Computed values

AlCo2Si2 (P3m1, No. 156)
functional: r²SCAN
smallest principal plasma frequency: 3.60 eV
ħω_p (largest principal component): 5.00 eV
root mean square Fermi velocity: 6.03 10⁵ m/s
resistivity–mean free path product: 14.4 10⁻¹⁶ Ω m²
resistivity × electron MFP, best axis: 12.0 10⁻¹⁶ Ω m²
worst-axis ρλ product: 24.5 10⁻¹⁶ Ω m²

orthorhombic MgLiN
functional: r²SCAN
volume: 10.3 Å³ per atom

AlPNCl5 (P-1, No. 2)
functional: r²SCAN+D4
lattice energy (E_latt): 119.9 kJ/mol

Ir3Sb2Te4 (P21/c, No. 14)
functional: r²SCAN+rVV10
ΔE_f: -0.38 eV per atom

HgAg2O2 (C2/c, No. 15)
functional: r²SCAN+rVV10
shear modulus μ: 7 GPa
Young's modulus of elasticity: 21 GPa

La2TeO6 (P21, No. 4), without spin polarization
functional: r²SCAN+rVV10
ρ: 6.14 g/cm^3
cohesive energy E_c: 5.88 eV per atom

NiMn2F6 (P-1)
functional: r²SCAN+U
ρ: 4.21 g/cm^3

SbAs3O2S3 (P21/m, No. 11)
functional: r²SCAN+D4
magnetic moment: 0.00 μB/atom

P2H6SSe (P-1, No. 2)
functional: r²SCAN+rVV10
ρ: 1.98 g/cm^3
decomposition energy ΔE_d (compound minus competing phases): 31 meV/atom
cohesive energy E_c: 2.74 eV per atom

InAu3Na2 (Pmna, No. 53)
functional: r²SCAN
magnetic moment: 0.00 μB/atom

CrLiO4 (Cmcm, No. 63)
functional: r²SCAN
ρ: 2.70 g/cm^3
decomposition energy ΔE_d (compound minus competing phases): 236 meV/atom
cohesive energy E_c: 4.32 eV per atom

NiLiO2 (C2/m, No. 12)
functional: r²SCAN
ρ: 4.87 g/cm^3
decomposition energy ΔE_d (compound minus competing phases): 7 meV/atom
cohesive energy E_c: 4.53 eV per atom
expt.: NiLiO2 (R-3m): density = 4.78 g/cm³

VCu3LiTe4 (P-43m, No. 215)
functional: r²SCAN
ΔE_f: -0.37 eV per atom

WN2 (P63/mmc, No. 194)
functional: r²SCAN
magnetic moment: 0.00 μB/atom

NiCs3S3 (C2/m, No. 12)
functional: r²SCAN
largest atomic magnetic moment: 1.47 μB
spontaneous magnetization: 0.00 T
energy of the lowest non-ferromagnetic order relative to the ferromagnetic state: -71.6 meV per magnetic atom

Os2YP2 (I4/mmm, No. 139)
functional: r²SCAN
ΔE_f: -0.85 eV per atom

YLi6Sb3 (Immm, No. 71)
functional: HSE
calculated E_g: 0.37 eV

LiNbCl6 (R3)
functional: r²SCAN+rVV10
magnetic moment: 0.00 μB/atom

Mo2KAsTe (P-6m2, No. 187)
functional: r²SCAN+rVV10
ΔE_f: -0.42 eV per atom

FeF4 (P21/c, No. 14)
functional: r²SCAN+U
spin polarisation of the current along its most favourable direction: 0.0 %
maximum altermagnetic splitting ΔE_max: 0.00 eV
avg. altermagnetic splitting ΔE_avg: 0.000 eV
stabilization energy of the best altermagnetic state over the best non-altermagnetic state: -0.6 meV per magnetic atom

HfO2 (I4/mmm, No. 139)
functional: GGA-PBE
volume: 9.8 Å³ per atom
expt.: HfO2 (P21/c): volume = 11.53 Å³/atom (diffraction)

TiKBr3 (P63/mmc, No. 194)
functional: r²SCAN+rVV10
volume: 29.1 Å³ per atom

MoCl3 (P-62m, No. 189)
functional: vdW-DF3-opt2
calculated E_g: 1.17 eV

V2CoH6 (Immm)
functional: the learned potential PET-OMATPES, at its own relaxed structure and not DFT's
V_0 (MLIP-relaxed structure): 6.07 Å³ per atom
MLFF-predicted E_form after MLFF relaxation: -0.101 eV per atom
energy relative to competing phases from a machine-learning potential at its own optimized geometries: 59 meV/atom